1. Hg3Mo8Se16 (P-3m1): r²SCAN+rVV10 volume 22.3 Å³ per atom
2. NaZnSnSb (P61): DFT-r2SCAN net moment 0.00 μB per atom
3. ordered Mg0.5Zn0.5O (P-4m2), temperature: 300: DFT-HSE06 lattice thermal conductivity along c at 300 K by the Boltzmann equation in HSE06 35.15 W/(m K)
4. ScZrInN (P63mc): DFT-r2SCAN volume 17.3 Å³ per atom
5. Hf3CS2 (P63/mmc): DFT-r2SCAN density 10.85 g/cm³, energy above competing phases 2 meV/atom, cohesive energy 6.99 eV/atom, states at Fermi level 0.173 per eV per atom
6. Cs2Te2S(201) (Pnma): DFT-r2SCAN surface energy 0.14 J/m²
7. Ti2WC3 (P-3m1): DFT-r2SCAN net moment 0.00 μB per atom
8. Ca2ThGeMo2O12 (I41/a): DFT-HSE06 energy of formation -2.64 eV per atom
9. InGa3N4 (P-43m): DFT-HSE06 calculated band gap 2.19 eV [experimental value: InGa3N4 (alloy, P63mc): band gap 2.55 eV (film, 105 nm, 295 K, optical transmission)]
10. LaVO4 (P21/c): DFT-HSE06 calculated least direct gap 5.25 eV, calculated band gap with spin-orbit coupling 5.15 eV [experimental value: band gap 3.5 eV (monoclinic monazite, powder)]
11. Ge3Te4 (R-3m): optB86b-vdW volume 27.4 Å³ per atom
12. CoPtP3S (P21), spin-restricted: DFT-r2SCAN bulk modulus 168 GPa
13. CrB-type ZrSi: DFT-r2SCAN density 5.62 g/cm³, energy above competing phases -103 meV/atom, cohesive energy 6.16 eV/atom, states at Fermi level 0.24 per eV per atom [experimental value: ZrSi (phase not stated): density 5.65 g/cm³ (X-ray density)]
14. HgGaAlSiAs4 (Pc): DFT-HSE06 net moment 0.00 μB per atom
15. chalcopyrite-type ZnGeP2: DFT-r2SCAN energy of formation -0.29 eV per atom [experimental value: formation enthalpy -96.7 kJ/mol, or -0.251 eV/atom]
16. Pb4MgS5 (I4/m): DFT-r2SCAN energy of formation -0.83 eV per atom
17. CsGe2Br5(01-2) (P1): r²SCAN+rVV10 surface energy 0.18 J/m²
18. Fe3Ag3Au2 (P4/mmm): DFT-r2SCAN (remark: the magnetic order is undecided) largest atomic moment 3.10 μB, magnetisation 0.00 T, size of the spin polarisation at Fermi level 0.00 %, lead of parallel spins over the best other order -3 meV per magnetic atom
19. SbTeI (C2/m): r²SCAN+rVV10 shear modulus 10 GPa, Young's modulus 26 GPa
20. Cs2TiSnMo2O8(AsO4)2 (P-1): DFT-r2SCAN shear modulus 18 GPa, Young's modulus 41 GPa
21. ThPtSb3 (Pbcm), gap: HSE06: Meep, on r²SCAN mask's difference in best focus between two pitches 10.7 nm, contrast of the mask's dense lines 92.3 %
22. MgMnS2(102) (Pmn21): r²SCAN+rVV10 surface energy 0.73 J/m²
23. W2O5 (Pba2): r²SCAN+U volume 12.4 Å³ per atom
24. CdSnP14 (Pnma): DFT-r2SCAN net moment 0.00 μB per atom
25. SrMg2(PO4)2 (P-3): DFT-r2SCAN energy of formation -2.94 eV per atom
26. Sc2Zr6TiC9 (P-31m): DFT-r2SCAN net moment 0.00 μB per atom
27. LiPtAsO5 (P-1): DFT-r2SCAN shear modulus 43 GPa, Young's modulus 111 GPa
28. BaSnIr2O6 (C2/m): DFT-r2SCAN energy of formation -1.52 eV per atom
29. Fe3Co4Ga (R-3m): DFT-r2SCAN net moment 1.88 μB per atom
30. Cr9C7N2 (Amm2): DFT-r2SCAN shear modulus 284 GPa, Young's modulus 678 GPa
31. Li7MgCu4Ge4 (P-43m): r²SCAN+rVV10 density 4.89 g/cm³, energy above competing phases 7 meV/atom, cohesive energy 3.18 eV/atom, states at Fermi level 0.24 per eV per atom
32. Tl7Bi5 (Cm): r²SCAN+rVV10, Reuss's bound at 300 K Reuss bulk modulus at 300 K by r2SCAN with dispersion forces 27.3 GPa